DFT results

We ran PBE on ordered Sb0.5P0.5AsAl [Imm2] (remark: doubtful) and found that its density of states within about 0.2 eV of the Fermi level is 0.147 states/eV per atom.
When Cs2Rb4Mn2O5 [C2/m] is calculated with PBE+U, the largest spin moment on one atom is 4.420 μB.
When WC-type WN (+1% uniaxial strain along [1-100]) is calculated with PBE, the computed band gap is 0.00 eV.
We ran LDA on BaLaSi4 [P2/m] and found that its computed band gap is 0.00 eV.
We ran PBE+D3(BJ) on Al8Se5S3 [Pm] and found that its shortest distance from Al to its first shell of neighbours is 2.324 Å and its longest distance from Al to its first shell of neighbours is 2.568 Å.
When rhombohedral Al4C3 [R-3m] (+3% biaxial strain in the (0001) plane) is calculated with PBE, the strain normal to the (0001) plane is -0.848 %.
Measurements on unstrained YNbO4 (C2/c) find a volume of 12.36 Å³/atom (diffraction). We ran MACE-MPA-0 (machine-learned potential) on YNbO4 [P2_1] (-1.6% biaxial strain in the (100) plane) and found that its volume is 12.3 Å³ per atom.
When TiMo2NbS8 [P3m1] (-1% uniaxial strain along [1-100]) is calculated with optB88-vdW, the density of states within about 0.4 eV of the Fermi level is 0.282 states/eV per atom, the energy relative to the unstrained cell is 0.917 meV/atom and the uniaxial stress, positive in tension is -1.647 GPa.
When CoFe [Pm-3m] (+2% uniaxial strain along [111], other dimensions held) is calculated with PET-OMat-S (machine-learned potential), the energy relative to the unstrained cell is 4.694 meV/atom and the uniaxial stress, positive in tension is 6.358 GPa.
We ran WC on Cu2NiAl [F-43m] and found that its density of states within about 0.2 eV of the Fermi level is 0.399 states/eV per atom and its mean Fermi velocity is 8.138 10⁵ m/s.
We ran PBE+D3(BJ) on ordered In0.5Ga0.5S [P-6m2] (on the lattice of InGaSe2) (remark: without LO-TO splitting) and found that its top optical phonon is 300 cm⁻¹.
When Pb4SSeTe2 [Pmm2] is calculated with PBE, the computed band gap is 0.45 eV.
When In6O [R-3m] is calculated with LDA (remark: doubtful: it includes the strain energy of another functional's geometry), the energy of formation is -0.18 eV per atom.
When SnReS2Se2 [P3m1] (-3% uniaxial strain along [11-20]) is calculated with PBE+D3(BJ), the lattice constant a is 3.509 Å, the lattice constant c is 11.97 Å, the density is 7.028 g/cm³, the mean distance to the nearest neighbour is 2.516 Å, the shortest distance from Sn to its first shell of neighbours is 2.540 Å and the longest distance from Sn to its first shell of neighbours is 2.737 Å.
When ordered Cs0.5Rb0.5SrCl3 [Amm2] (-0.5% biaxial strain in the (001) plane) is calculated with PBE, the energy relative to the unstrained cell is 0.316 meV/atom and the mean in-plane stress, positive in tension is -0.140 GPa.
When CrSi2 [P6_422] (-2.4% uniaxial strain along [0001]) is calculated with r2SCAN, the mean transverse strain is 0.554 %.
We ran PBEsol on RbCuScN2 [P-4m2] (+1% uniaxial strain along [100]) (remark: doubtful) and found that its volume is 18.2 Å³ per atom.
We ran PBE on Be3ZnSSe3 [R3m] and found that its elastic constant C13 is 36.01 GPa, its elastic constant C33 is 151.1 GPa, its elastic constant C44 is 41.39 GPa, its Poisson's ratio (Hill average) is 0.241, its longitudinal speed of sound in a polycrystal is 5.705 km/s and its transverse speed of sound in a polycrystal is 3.332 km/s.
We ran PBEsol on BaCdW2O8 [I-4] and found that its computed smallest direct gap is 2.733 eV.
We ran PBEsol on LiPb [P4/mmm] (remark: doubtful: the k-mesh, or the interpolation on it, may be too coarse) and found that its lattice constant a is 3.475 Å and its lattice constant c is 3.582 Å.
We ran rev-vdW-DF2 on NbSbBr [P-6m2] (-1% biaxial strain in the (0001) plane) and found that its volume is 23.2 Å³ per atom.
When unstrained MnPt (tetragonal, P4/mmm) is measured, the ordered moment is 4.3 μB (for Mn, 290 K). We ran rSCAN on MnPt [P4/mmm] (+3% biaxial strain in the (001) plane) (remark: doubtful: the run may have ended in a false, metastable or unconverged electronic or spin state) and found that its density of states within about 0.4 eV of the Fermi level is 0.330 states/eV per atom and its largest spin moment on one atom is 3.851 μB.
We ran PBE on ordered Sc0.5In0.25Al0.25N [Cmmm] (+2% uniaxial strain along [100], other dimensions held) and found that its mean distance to the nearest neighbour is 2.195 Å, its shortest distance from In to its first shell of neighbours is 2.309 Å and its longest distance from In to its first shell of neighbours is 2.389 Å.
When CuZr [Pm-3m] is calculated with revPBE, the energy of formation is -0.09 eV per atom.